Calculations on Heusler LiAg2In (Fm-3m) with SCAN yield a density of states within about 0.2 eV of the Fermi level of 0.267 states/eV per atom and a mean Fermi velocity of 12.97 10⁵ m/s.

With PBE, we obtain for Sr2OTe (R-3m) a volume of 26.5 Å³ per atom.

With PBE, we obtain for AgCuAl (P3m1) a volume of 15.3 Å³ per atom.

Calculations on InGaAlN3 (P3m1) with optB88-vdW yield a volume of 12.9 Å³ per atom.

With HSE06, we obtain for ordered BaZr0.5Ti0.5O3 (P4/mmm) (-1.6% uniaxial strain along [001]) a calculated smallest direct gap of 3.803 eV.

Calculations on CaGa2P2 (P6_3/mmc) with WC yield a volume of 20.9 Å³ per atom.

Calculations on ordered CdS0.625Se0.375 (Pm) (-0.5% uniaxial strain along [001]) with HSE06@PBE yield a calculated smallest direct gap of 1.792 eV.

Calculations on Sn2CSi (P-4m2) with LAK yield a volume of 22.2 Å³ per atom.

Calculations on InGaScAlO6 (Cm) (+2.4% biaxial strain in the (001) plane) with PBEsol yield an energy relative to the unstrained cell of 11.88 meV/atom and a mean in-plane stress, positive in tension of 6.831 GPa.

Calculations on GaGeInO4 (R3m) with PBEsol (remark: doubtful: the cell is unstable against strain in DFT) yield an elastic constant C11 of 157.2 GPa, an elastic constant C12 of 87.96 GPa, an elastic constant C13 of 71.26 GPa, an elastic constant C33 of 111.8 GPa and an elastic constant C44 of -69.56 GPa.

Calculations on CuFeSeTe (Pmm2) with rev-vdW-DF2 yield a lattice constant a of 3.883 Å, a lattice constant b of 3.885 Å, a lattice constant c of 5.707 Å, a density of 6.287 g/cm³ and a mean distance to the nearest neighbour of 2.460 Å.

Calculations on Ni6BSi2 (P-62m) (-0.5% biaxial strain in the (0001) plane) with SevenNet-0 (machine-learned potential) yield a volume of 10.3 Å³ per atom. In the lab, unstrained Ni6BSi2 (P-62m) shows a volume of 10.38 Å³/atom (diffraction).